| formula | space group | case | lab value | theory | remark | calculated energy gap [eV] |
|---|---|---|---|---|---|---|
| SrIr₂As₂ | I4/mmm | - | - | vdW-DF-cx | - | 0.00 |
| cubic Rb3Bi | Fm-3m | (110) surface, 12.6 Å film | - | PBEsol | doubtful: the gap is so narrow that the bands may be crossed or inverted | 0.05 |
| Ca₂Au₆Sb | - | film with its surfaces parallel to the (101̄0) planes, about 11 Å thick (on the ordered crystal's own axes), with Pt for the outermost Au | - | HSE12s | - | 0.00 |
| TiTaWAl | - | film with its surfaces parallel to the (110) planes, about 12 Å thick, with Cu for the outermost Al | - | HSE06 | - | 0.00 |
| double perovskite La₂ZnTiO₆ | - | (0 1 0)-oriented surface, 11.2 Å film | bulk La2ZnTiO6 (P21/c): band gap 3.9 eV (powder, diffuse reflectance) | HSE12s | - | 4.99 |
| MgAgF₄ | P2₁/c | (0 0 1)-oriented surface, 5.4 Å film | - | LDA | - | 0.00 |
| CrCu₈ | I4/mmm | (0 0 1)-oriented surface, 3.6 Å film | - | HSE06 | - | 0.00 |
| HfIrAl₂ | Cmcm | (0 1 0)-oriented surface, 19.1 Å film | - | HSE06 | - | 0.00 |
| CaSrZnBi2 | Cmc21 | - | - | AK13 | - | 0.66 |
| Ti₃Sb | I4/mcm | (1 0 1)-oriented surface, 7.0 Å film | bulk Ti3Sb (phase not stated): band gap 0 eV (a metal, no gap) | HSE06 | - | 0.00 |
| Sr3Ca5 | R-3m | (11-20) surface, 10.0 Å film | - | TM | - | 0.00 |
| W₂CoPt | I4/mmm | (1 0 0)-oriented surface, 3.8 Å film | - | HSE03+SOC | - | 0.00 |
| SrAgBiSe₃ | P2₁/m | (0 1 0)-oriented surface, 4.2 Å film | - | HSE06 | - | 2.46 |
| VPt₄ | I4/m | (1 1 0)-oriented surface, 4.3 Å film | - | HSE06 | - | 0.00 |
| Ca6Sc2N2BiSb3 | C2 | - | - | HSE06 | - | 0.41 |
| Pd9Sn2Pb | P-3m1 | - | - | PBEsol | - | 0.00 |
| Mn3Ga4 | R-3m | (10-11) surface, 7.1 Å film | - | r²SCAN | - | 0.00 |
| YbOBr | P4/nmm | sheet, 3 layers | - | sX-LDA | 4f levels left out | 5.43 |
| Pd5Se | C2/m | (010) surface, 6.5 Å film | - | HISS | - | 0.00 |
| AgAuSnTiTe4 | C2 | - | - | HSE06 | - | 0.49 |
| ordered ZrIn₀.₅Al₀.₅ | Pmmm | (1 1 0)-oriented surface, 7.5 Å film | - | HSE06 | - | 0.00 |
| HfTi₂Ru₂NiGa₂Al | Amm2 | - | - | AM05 | - | 0.00 |
| TaVWSi6 | Fmm2 | (110) surface, 7.9 Å film | - | r2SCAN+SOC | - | 0.00 |
| monoclinic Sr₂ScSbO₆ | - | (0 1 0)-oriented surface, 11.4 Å film | - | MS1 | - | 2.81 |
| CaAg₄Zn₂ | I4/mmm | (1 0 1)-oriented surface, 12.5 Å film | - | BLYP | - | 0.00 |
| Sr₃As₂P | P6̄2m | - | - | HSE06 | - | 0.73 |
| Cd4ZnTe5 | I-4 | (100) surface, 20.2 Å film | bulk Cd4ZnTe5 (alloy, F-43m): band gap 1.57 eV (300 K, optical transmission cut-on) | PBEsol | - | 0.81 |
| ZrPd₂Ag | P4/mmm | (1 1 0)-oriented surface, 9.7 Å film | - | HSE06 | - | 0.00 |
| Ag2CoAlS4 | C2 | - | - | PBEsol+DMFT | - | 0.00 |
| RbIF | - | film with its surfaces parallel to the (101) planes, about 8 Å thick (on the ordered crystal's own axes), with Na for the outermost Rb | - | HISS | - | 2.96 |
| Ba₂SrIn₂As₄ | C2/m | (0 1 0)-oriented surface, 8.7 Å film | - | BEEF-vdW | doubtful: the gap is so narrow that the bands may be crossed or inverted | 0.04 |
| Ni4ZnAl3 | P4/mmm | (110) surface, 4.0 Å film | - | HSE12 | - | 0.00 |